When ordered Mg0.5Zn0.5O in R-3m, rhombohedral (+3% [11-20] uniaxial strain) is calculated with r2SCAN, the lattice constant c is 29.17 Å, the density is 5.233 g/cm³, the mean distance to the nearest neighbour is 2.086 Å, the shortest distance from O to its first shell of neighbours is 2.080 Å, the longest distance from O to its first shell of neighbours is 2.175 Å and the mean transverse strain is -0.714 %.
When Ga2SbCl in P-6m2 is calculated with MACE-MPA-0 (machine-learned potential) (remark: doubtful: it includes the strain energy of another functional's geometry), the formation energy is -0.3 eV per atom.
When Ag (P63/mmc) is measured, a = 2.93, c = 4.79 Å (diffraction). When Ag (cubic close-packed, Fm-3m) is measured, the density is 10.5 g/cm³. When hcp Ag is calculated with PBEsol, the density is 10.72 g/cm³, the mean distance to the nearest neighbour is 2.866 Å, the lattice constant a is 2.866 Å, the lattice constant c is 4.697 Å and the mean distance from the Ag site to its 12 nearest neighbours is 2.870 Å.
We ran PBEsol on ordered Mg0.5Zn0.5S in P-4m2, tetragonal and found that its volume is 21 Å³ per atom.
We ran LDA on Pt1 Te4 V1 in P2/m, monoclinic and found that its density of states within about 0.2 eV of the Fermi level is 0.660 states/eV per atom, its spin polarisation near the Fermi level is 47.71 % and its largest spin moment on one atom is 1.420 μB.
As measured, PbSiO3 (phase not stated) has a formation enthalpy of -1145.7 kJ/mol (298 K). When PbSiO3 in Cmcm is calculated with PBE+D3 (remark: doubtful: it includes the strain energy of another functional's geometry), the formation energy is -1.9 eV per atom.
When Pb2NbTiO6 in P4/mmm is calculated with SevenNet-0 (machine-learned potential), the lowest optical phonon at the zone centre (negative if imaginary) is -60.58 cm⁻¹.
We ran PBE on La4 O9 Y2 in C2/m, monoclinic ((001) biaxial strain, ε = +3%) (remark: doubtful) and found that its electron effective mass is 1.70 electron masses.
We ran PBE on Al4 As3 O16 P1 in I-4, tetragonal (-1.5% [001] uniaxial strain) and found that its lattice constant a is 7.318 Å, its lattice constant c is 14.97 Å, its density is 2.566 g/cm³, its mean distance to the nearest neighbour is 1.679 Å, its shortest distance from Al to its first shell of neighbours is 1.755 Å and its longest distance from Al to its first shell of neighbours is 1.766 Å.
When GdTiGe in I4/mmm (-2% biaxial strain in the (001) plane) is calculated with PET-OMat-S (machine-learned potential), the energy relative to the unstrained cell is 7.264 meV/atom and the mean in-plane stress, positive in tension is -2.583 GPa.
When As1 La1 O4 in I41/amd, tetragonal (12 GPa) is calculated with PET-OMat-S+D3(BJ) (machine-learned potential), the volume is 14 Å³ per atom.
When Hf2S in P63/mmc is calculated with PET-MAD-S 1.6 (machine-learned potential), the lowest optical phonon at the zone centre (negative if imaginary) is 73.30 cm⁻¹.
When Al1 O4 Ta1 in P2/c, monoclinic is calculated with MACE-MPA-0 (machine-learned potential), the energy relative to the P-4m2 structure is -185.7 meV/atom.
We ran PBE on O3 W1 in Im-3, cubic (+5.4% shear, axes [001] and [110]) (remark: doubtful) and found that its hole mass (harmonic mean over directions) is 1.874 m_e.
When cubic EuTiO3 (6 GPa) is calculated with PBEsol, the largest spin moment on one atom is 6.487 μB.
We ran PET-OMat-S (machine-learned potential) on C1 N2 Ta3 in Amm2, orthorhombic (ε_biax = -3.6% in the (001) plane, all other strains zero) and found that its energy relative to the unstrained cell is 76.36 meV/atom and its mean in-plane stress, positive in tension is -31.41 GPa.